Computed values

With BLYP, we obtain for β-magnesium molybdate a lattice constant a of 10.482 Å, a lattice constant b of 9.503 Å, a lattice constant c of 7.133 Å and a β of 106.23 degrees.
With GGA-PBEsol, we obtain for monoclinic samarium(III) oxide (Sm<sub>2</sub>O<sub>3</sub>) (space group No. 12) a lattice constant a of 14.115 Å, a lattice constant b of 3.596 Å and a lattice constant c of 8.800 Å. Experiment gives it a = 14.16, b = 3.621, c = 8.84 Å (powder X-ray diffraction, on the paper's own axes).